Benchmark for Sr3Au2 (R-3)

Lattice constant a
- calculated, r2SCAN: 9.661 Å
- calculated, PBE: 9.721 Å
- lab: 9.604 Å (diffraction)

Volume
- calculated, r²SCAN+rVV10: 32.54 Å³/atom
- calculated, PET-OMat-S (machine-learned potential): 33.89 Å³/atom
- calculated, PBE: 33.87 Å³/atom
- calculated, r2SCAN: 33.27 Å³/atom
- calculated, PBEsol: 31.75 Å³/atom
- lab: 32.59 Å³/atom (diffraction)

Lattice constant c
- calculated, r2SCAN: 18.52 Å
- calculated, PBE: 18.62 Å
- lab: 18.36 Å (diffraction)